Crystal	Symmetry	Method	Average volume per atom [Å³ per atom]	expt.
Mg(BF$_4$)$_2$ (magnesium tetrafluoroborate)	C2/m	r2SCAN+rVV10	11.0	-
Ta$_7$WSi$_{16}$	P3$_1$21	DFT-PBEsol	14.2	-
Ba$_2$NdN$_2$	R$\bar{3}$m	r2SCAN+rVV10	26.2	-
Ga5Al3GeO14	Cm	DFT-r2SCAN	10.2	-
InVO4	P-1	r2SCAN+rVV10	14.4	InVO4 (Cmcm): volume 13.53 Å³/atom (diffraction)
Cs2ZnSe2	I4/mmm	r2SCAN+rVV10	44.4	-
Ca$_7$Cu$_8$NiO$_{16}$	Amm2	r2SCAN+U	11.7	-
antiperovskite Ni$_3$ZnC	-	DFT-r2SCAN	10.4	-
La$_3$Pt$_8$Bi	R3m	DFT-r2SCAN	20.0	-
YCI	P2$_1$/c	rev-vdW-DF2	24.9	YCI (C2/m): volume 24.03 Å³/atom (diffraction)
TlBa2F5	Cm	r2SCAN+rVV10	20.6	-
Pd$_4$ZnIn$_3$	P4/mmm	DFT-r2SCAN	16.6	-
Ti10O19	C2/m	DFT-r2SCAN	11.9	-
FePt$_4$	I4/m	DFT-r2SCAN	14.8	-
InN	Pm-3n	r2SCAN+rVV10	19.0	InN (P63mc): volume 15.39 Å³/atom (diffraction)
TiRuIrAl	F$\bar{4}$3m	DFT-r2SCAN	13.9	-
CsCu$_3$O$_2$	P$\bar{3}$m1	r2SCAN+rVV10	20.1	volume 21.65 Å³/atom (diffraction)
NaSr$_4$GeSe$_4$	P$\bar{4}$	r2SCANh	30.1	-
VRe$_2$	I4/mmm	DFT-r2SCAN	14.1	-
NaGeSiN3	Cc	r2SCAN+rVV10	11.3	-
FeNi12Ga2Sb	I4/mmm	DFT-r2SCAN	11.4	-
Fe3PdB2	P-1	DFT-r2SCAN	10.1	-
BaMg5Ge3	Pnma	r2SCANh	22.7	-
ZrPdAs	Pmmn	DFT-r2SCAN	17.2	volume 16.72 Å³/atom (diffraction)